Computed values

At the r²SCAN level, triclinic YSc₂GaN₄ [P1, no. 1] (ordered Cm structure with 46% unlike-atom pairs) shows a total energy with respect to the Cm configuration with 54% unlike-atom pairs of 21.04 meV/atom. At the GGA-PBEsol level, MnBBiO [Pmc21] shows a volume per atom of 17.0 Å³/atom. At the r2SCAN+rVV10 level, monoclinic Co₃PtNi₂ [P2/m, no. 10] shows a ΔHf of -0.03 eV/atom. According to GGA-PBEsol, rhombohedral In₈As₇Sb [R3, no. 146] (uniaxially strained by +1.5% along [11-20]) has an E_strained − E_unstrained of 1.234 meV/atom and a uniaxial stress (tension positive) of 1.012 GPa. According to PET-OMat-S (machine-learned potential), monoclinic TiSeO₅ [C2/c, no. 15] has a minimum optical phonon frequency ω_min at the Γ point (imaginary modes negative) of -263.4 cm-1. At the rVV10 level, C7H11NO5 [P-1] (+2% uniaxial strain along [010], other dimensions held) (remark: doubtful) shows a hole effective mass mh* harmonically averaged over directions of 7.376 m0. According to GGA-PBEsol, monoclinic ScVTa₂O₈ [P2, no. 3] has an average DOS within approximately ±0.4 eV of the Fermi level of 0.303 states/eV per atom, a spin polarization near the Fermi level of 99.96 % and a maximum local spin moment of 1.742 μB. According to GGA-PBEsol, orthorhombic Ti₂W₁₀Al₃Cu [Fmm2, no. 42] ((001) in-plane biaxial strain of +1.5%) has a volume per atom of 15.4 Å³/atom. According to TPSS, hexagonal TiCo₆Ge₆ [P6/mmm, no. 191] (uniaxially strained by -1.5% along [0001]) has a calculated Eg of 0.00 eV. At the TPSSh level, CuCNTe [P63mc] shows a strong optical absorption onset E_onset at 10 μm⁻¹ of 3.602 eV, a power reflection coefficient at 589 nm of 16.80 %, a refractive index n (λ = 589 nm) of 2.389, a k (589 nm) of 0.000, a refractive index n (λ = 193 nm) of 1.527 and a k (193 nm) of 1.116. According to r²SCAN, orthorhombic B₄NP₂Sb [Pmm2, no. 25] has an average DOS within approximately ±0.2 eV of the Fermi level of 0.040 states/eV per atom. At the r²SCAN level, cubic TaCo₄Au [F-43m, no. 216] (without spin polarization) shows a volume per atom of 12.2 Å³/atom. At the rSCAN level, Rh2AuGe [Fm-3m] shows a ΔHf of -0.12 eV/atom. At the N12 level, monoclinic C₂H₄N₂NiS₄ [P2₁/c, no. 14] (remark: doubtful) shows a hole effective mass mh* harmonically averaged over directions of 7.866 m0. According to HSE06, ilmenite-type CaSnO₃ has a strong optical absorption onset E_onset at 10 μm⁻¹ of 5.343 eV, a power reflection coefficient at 589 nm of 8.827 %, a refractive index n (λ = 589 nm) of 1.845, a k (589 nm) of 0.000, a refractive index n (λ = 193 nm) of 2.200 and a k (193 nm) of 0.332. At the PET-OMat-S (machine-learned potential) level, trigonal Ni₅AgIn₉ [P31m, no. 157] shows a volume per atom of 18.9 Å³/atom. According to PET-OMat-S (machine-learned potential), WRuNi2 [I4/mmm] has a ΔHf of -0.02 eV/atom. According to r2SCAN+D3(BJ), 1T-HfSe2 [P-3m1] has a volume per atom of 25.1 Å³/atom. According to OFR2, TiHfCr [Imma] (remark: doubtful: it includes the strain energy of another functional's geometry) has a ΔHf of 0.10 eV/atom. According to TM, monoclinic Ta₃NbO₁₀ [Cm, no. 8] (external pressure of 8 GPa) (remark: doubtful) has a hole effective mass mh* harmonically averaged over directions of 2.671 m0. According to GGA-PBEsol, tetragonal MnPd [P4/mmm, no. 123] ((001) in-plane biaxial strain of +3%) (remark: not the ground state) has a calculated Eg of 0.00 eV. At the HSE06 level, Y5Se7 [C2/m] (on the lattice of Y5S7) shows an average DOS within approximately ±0.4 eV of the Fermi level of 0.151 states/eV per atom. At the TASK level, tetragonal HgMg₄S₅ [I-4, no. 82] (uniaxially strained by +4.5% along [110]) shows a calculated Eg^dir of 3.691 eV. According to r²SCAN, tetragonal W₃Ir₂Ni [P4/mmm, no. 123] has a ΔHf of -0.13 eV/atom. At the HSE06+D3 level, monoclinic C₂H₈N₂ [P2₁/c, no. 14] (remark: doubtful) shows a hole effective mass mh* harmonically averaged over directions of 1.480 m0. According to GGA-PBEsol, monoclinic In₂Al₃N₅ [C2/m, no. 12] ((001) in-plane biaxial strain of +1%) has a calculated Eg^dir of 2.055 eV. At the r2SCAN+rVV10 level, triclinic C₃₀H₁₂O₄ [P-1, no. 2] (external pressure of 6 GPa) shows a calculated Eg of 1.15 eV. Experiment gives C30H12O4 (P-1) an optical gap of 2.2 eV (film, UV-vis absorption onset). At the SCAN level, cubic CsAsCl₆ [F-43m, no. 216] shows an effective mass of electrons of 0.73 m0. According to GGA-PBEsol, rhombohedral Mn₂Co₄AlGe [R-3m, no. 166] has an average DOS within approximately ±0.2 eV of the Fermi level of 0.388 states/eV per atom, a spin polarization near the Fermi level of 94.10 %, a modulus of rigidity (Hill average) of 109.4 GPa, an E_Hill of 281.8 GPa, an elastic tensor component C11 of 400.5 GPa and an elastic tensor component C12 of 147.2 GPa. At the HSE06+D3 level, rhombohedral YOBr [R-3m, no. 166] shows an elastic tensor component C33 of 27.51 GPa, an elastic tensor component C44 of 3.85 GPa and a VRH Poisson's ratio of 0.293. At the r²SCAN level, tetragonal La₂Ni₄ZnGa₃ [P-4m2, no. 115] (uniaxially strained by +2.4% along [110]) shows a unit cell dimension a of 4.229 angstrom, a c lattice constant of 9.670 angstrom, a ρ of 7.568 g cm⁻³, a ⟨dNN⟩ of 2.573 angstrom, a d_min(Zn–first shell) of 2.459 angstrom and a longest Zn–X distance (X = first-shell neighbor) of 2.459 angstrom. According to GW (G0W0 from r2SCAN), monoclinic Ge₄Se₃Te [Pm, no. 6] has a calculated Eg of 1.03 eV.